| Formula | Symmetry | System | Method | Remark | Result | measured |
|---|---|---|---|---|---|---|
| Li<sub>2</sub>Cs<sub>2</sub>SeTe | P4mm | - | PBEsol | without LO-TO splitting | highest optical phonon frequency at Γ 329 cm-1 | - |
| RhAu<sub>2</sub>CsCl<sub>6</sub> | R-3 | - | PBEsol | doubtful: the cell is unstable against strain in DFT | single-crystal elastic constant C11 16.05 GPa; single-crystal elastic constant C12 27.31 GPa; single-crystal elastic constant C13 14.54 GPa; single-crystal elastic constant C33 16.87 GPa; single-crystal elastic constant C44 3.88 GPa | - |
| hexagonal molybdenum monophosphide | - | biaxially strained by +2% in the (11-20) plane, cell otherwise fixed | r2SCAN | - | lowest zone-center optical phonon frequency (negative if imaginary) 364.4 cm-1; electron-phonon coupling constant λ 0.301; electron mean free path at 300 K 9.272 nm | - |
| LaHf2Al4 | I4/mmm | - | WC | - | cell volume per atom 20.7 Å³/atom | - |
| InRh<sub>2</sub>Fe | P4/mmm | ε_[100] = -1.5%, uniaxial | N12 | - | computed band-gap energy 0.00 eV | - |
| rhombohedral barium bismuth oxide | - | - | r2SCAN | - | length of lattice vector a 6.196 Å; c lattice constant 14.96 Å; D<sub>calc</sub> 7.900 g/cm^3; mean distance to the closest neighbouring atom 2.264 Å | a = 6.173, c = 15.015 Å (diffraction); BaBiO3 (orthorhombic): density = 7.88 g/cm³ |
| NaIBr<sub>2</sub> | R-3m | - | r2SCAN | - | computed E<sub>g</sub>^dir 1.532 eV | - |
| Pt<sub>6</sub>Rh<sub>4</sub>NdLa | Immm | - | PBEsol | - | D<sub>calc</sub> 14.72 g/cm^3; mean distance to the closest neighbouring atom 2.708 Å; length of lattice vector a 5.266 Å; b 8.645 Å; c lattice constant 9.245 Å; mean interatomic distance between lanthanum and its 18 nearest neighbouring atoms 3.305 Å | - |
| Co<sub>2</sub>CeP<sub>2</sub> | I4/mmm | - | PBEsol | - | magnetic moment per atom 0.24 Bohr magnetons per atom | - |
| Hf<sub>3</sub>BN<sub>2</sub> | Immm | (001) biaxial strain, ε = -2.25% | LDA | - | cell volume per atom 11.4 Å³/atom | - |
| AlGa<sub>3</sub>Sb<sub>4</sub> | P-43m | under an applied pressure of 2 GPa | PBEsol | - | lowest zone-center optical phonon frequency (negative if imaginary) 42.64 cm-1; lattice thermal conductivity at 300 K, averaged over x, y and z 28.38 W/mK; mean κ<sub>lat</sub> of the monoisotopic crystal at T = 300 K 29.11 W/mK | - |
| ReB2 | R-3m | - | PBEsol | without LO-TO splitting | highest optical phonon frequency at Γ 888 cm-1 | - |
| SrSi2 | P63/mmc | - | PBEsol+D3(BJ) | doubtful: it includes the strain energy of another functional's geometry | E<sub>form</sub> -0.45 eV atom⁻¹ | SrSi2 (I41/amd): formation enthalpy = -120.9 kJ/mol (298 K, Knudsen effusion mass spectrometry and weight loss) |
| ZnPtHfMg | F-43m | - | r2SCAN | - | lowest zone-center optical phonon frequency (negative if imaginary) 94.56 cm-1; electron-phonon coupling constant λ 0.588; electron mean free path at 300 K 4.489 nm | - |
| Hg<sub>2</sub>CdMgTe<sub>4</sub> | P-42m | - | PBEsol | - | single-crystal elastic constant C33 50.14 GPa; single-crystal elastic constant C44 18.52 GPa; Poisson's ratio (Hill) 0.351; longitudinal acoustic velocity (polycrystalline average) 3.011 km/s; shear sound speed (polycrystalline) 1.444 km/s; θ<sub>D</sub> from elastic constants 149.0 K | - |
| PdSr<sub>3</sub>Ba<sub>2</sub> | Immm | (001) biaxial strain, ε = -2.4% | MS0 | - | density of electronic states g(E) within roughly 0.2 eV on either side of the Fermi level 0.875 states/eV per atom; strain energy per atom 6.396 meV atom⁻¹; half-trace of the in-plane stress tensor (compression negative) -0.780 GPa | - |
| BiSeO | I4/mmm | - | LDA | - | lowest zone-center optical phonon frequency (negative if imaginary) 56.75 cm-1 | - |
| ZnPd<sub>3</sub> | Pm-3m | - | r2SCAN | doubtful | density of electronic states g(E) within roughly 0.2 eV on either side of the Fermi level 0.987 states/eV per atom | - |
| CdZnO<sub>2</sub> | I-42d | under an applied pressure of 12 GPa | PET-OMat-S (machine-learned potential) | - | cell volume per atom 12.3 Å³/atom | - |
| Mg2Cd3S3Se2 | R3m | +1.5% biaxial strain in the (0001) plane | HSE06 | - | cell volume per atom 26.2 Å³/atom | - |
| V2MoCr intermetallic | Cmmm | - | AM05 | - | density of electronic states g(E) within roughly 0.4 eV on either side of the Fermi level 0.885 states/eV per atom | - |
| full-Heusler GaCo<sub>2</sub>V | - | - | r2SCAN | - | magnetic moment per atom 0.50 Bohr magnetons per atom | saturation moment per atom = 0.487 μB (L2_1) |
| RbCsSi<sub>2</sub>H<sub>4</sub> | P1 | - | AFQMC | - | cohesive energy per atom 2.727 eV atom⁻¹ | - |
| stannic sulfide (SnS<sub>2</sub>) | Pnnm | - | TM | doubtful: it relaxed to a cell whose proportions differ from the given one's by over 8% | cell volume per atom 24.0 Å³/atom | - |